Simulation summary

crystal  symmetry  method  mean atomic volume [Å³/atom]  measured
Ti2TaMoCo12  Fmm2  EAM (force field)  12.4  -
BiTe  Fm-3m  rSCAN  34.0  volume 33.85 Å³/atom (diffraction)